Calculated properties

| formula | space group | system | method | remark | result | measured |
|---|---|---|---|---|---|---|
| VSn3S8 | No. 10 | +0.75% uniaxial strain along [100] | PBE+D3(BJ) | - | mean atomic volume 21 Å^3/atom | - |
| CsRbLu2Se4 | P1 | - | PBE | - | harmonic mean of the directional hole effective masses 0.406 m₀; relative energy vs. C2/m ordering 0.101 meV/atom | - |
| SiGe | No. 160 | - | GFN1-xTB (tight binding) | without LO-TO splitting | ω_max(Γ) 410 1/cm | Si0.5Ge0.5 (diamond-type random alloy, Fd-3m): highest zone-centre phonon 490 cm⁻¹ (film, 300 K, Raman scattering) |
| CoNi3Si8 | P4/mmm | - | LDA | - | mean density of states in a window of roughly ±0.4 eV centred on E_F 0.192 states/eV per atom | - |
| CuIn2 | No. 38 | - | PBE | - | mean atomic volume 23 Å^3/atom | - |
| NbPCl | P3m1 | - | PBE+D3(BJ) | - | mean atomic volume 19 Å^3/atom | - |
| Hf9MnO20 | No. 12 | - | PBE+U | - | calculated k-mesh bandgap (can be wider than the actual bandgap, values under 0.1 eV given as 0) 0.76 eV | - |
| In4TeSe2S | No. 156 | - | PBE+D3(BJ) | - | lowest q = 0 optical phonon frequency ν_opt (minus sign if imaginary) 19.16 1/cm | - |
| cubic K2SnBr6 | Fm-3m | +0.75% biaxial strain in the (001) plane | MACE-MPA-0+D3(BJ) (machine-learned potential) | - | mean atomic volume 33 Å^3/atom | - |
| MgHg3O4 | No. 156 | - | PBE | - | calculated bandgap 0.0 eV | - |
| GeSb2Te4 | - | isolated sheet | PBE | - | electron affinity (EA) 4.2 eV | - |
| Ba2TiRuO6 | P4/mmm | -1% biaxial strain in the (001) plane | PBE | - | calculated bandgap 0.0 eV | - |
| Co8SiGe3 | No. 187 | - | r2SCAN | doubtful: the average over energy may be far from the value at the Fermi level itself, and can even change the other way | mean density of states in a window of roughly ±0.4 eV centred on E_F 0.959 states/eV per atom | - |
| In2Ga2P3As | No. 160 | -1.5% uniaxial strain along [0001] | rSCAN | - | harmonic mean of the directional hole effective masses 0.185 m₀ | - |
| SnPt2S6 | - | isolated sheet | PBE | - | mean NN distance 2.422 Å; z_max − z_min of the atomic positions 2.822 Å; lattice parameter a 3.617 Å; length of lattice vector b 18.70 Å; average S-site bond length (3 nearest neighbors) 2.466 Å | - |
| Ge2N2O | No. 36 | - | PBE | - | calculated minimum direct energy gap 2.710 eV | - |
| CuSnO2 | No. 107 | - | LDA | - | ΔH_f -1.1 eV/atom | - |
| scheelite CaWO4 | - | -1% biaxial strain in the (001) plane | PBE | - | electron band mass 3.16 m₀ | - |
| In3PAs2 | Imm2 | - | PBEsol | - | lattice parameter a 4.258 Å; length of lattice vector b 12.77 Å; c-axis lattice parameter 6.014 Å; volumetric mass density 5.334 g/cc; mean NN distance 2.578 Å | - |
| Mg2CuZnO4 | No. 99 | - | AM05 | - | magnetic moment 0.0 μB per atom | - |
| Sc3AlN4 | R-3m | +0.75% biaxial strain in the (10-10) plane | PET-MAD-S 1.6+D3(BJ) (machine-learned potential) | - | energy relative to the unstrained structure 1.793 meV/atom; average of the two in-plane principal stresses (tension taken as positive) 3.641 GPa | - |
| rhombohedral LaFeO3 | - | no spin | optB86b-vdW | - | mean density of states in a window of roughly ±0.2 eV centred on E_F 1.217 states/eV per atom; ΔE relative to the FM-initialized calculation 358.6 meV per Fe atom | - |
| WMoSe4 | No. 164 | at 1.5 GPa | rev-vdW-DF2 | - | change in cell volume -3.111 % | - |
| Li5Co5B2 | F-43m | - | PBE | - | largest local spin magnetic moment μ_spin 1.450 μ_B | - |
| FePtNi6 | No. 123 | - | EAM (force field) | - | Voigt–Reuss–Hill shear modulus 70.99 GPa; Young's modulus (Voigt–Reuss–Hill average) 188.9 GPa; stiffness matrix element C11 241.6 GPa; stiffness matrix element C12 158.4 GPa; stiffness matrix element C13 163.8 GPa; stiffness matrix element C33 218.5 GPa | - |
| SnHfSi2O8 | No. 47 | - | MACE-MPA-0 (machine-learned potential) | - | Voigt–Reuss–Hill shear modulus 110.9 GPa; Young's modulus (Voigt–Reuss–Hill average) 283.6 GPa | - |
| ScBa2BiO6 | No. 123 | +3% biaxial strain in the (001) plane | PET-OMat-S (machine-learned potential) | - | energy relative to the unstrained structure 21.00 meV/atom; average of the two in-plane principal stresses (tension taken as positive) 6.804 GPa | - |
| B-Ta2O5 | - | at 6 GPa | PET-OMat-S (machine-learned potential) | - | mean atomic volume 12 Å^3/atom | Ta2O5 (Pmmm) at ambient pressure: volume 12.73 Å³/atom (diffraction) |
| Fe3Co3Si2 | No. 160 | -1% biaxial strain in the (0001) plane | BLYP | - | magnetic moment 1.3 μB per atom | unstrained Fe1.5Co1.5Si (alloy, Fm-3m): saturation moment per atom 1.405 μB (1.8 K, SQUID magnetometry) |
| Ga3AsSb2 | No. 44 | +2.4% biaxial strain in the (001) plane | PBEsol | - | maximum first-shell As–neighbour separation r_max 2.540 Å; strain along the (001) plane normal -2.351 % | - |
| tetragonal LaOBiS2 | - | - | vdW-DF-cx | - | lowest q = 0 optical phonon frequency ν_opt (minus sign if imaginary) 28.83 1/cm | - |
| cubic double perovskite Cs2AgInBr6 | - | - | PBEsol | - | mean atomic volume 32 Å^3/atom | - |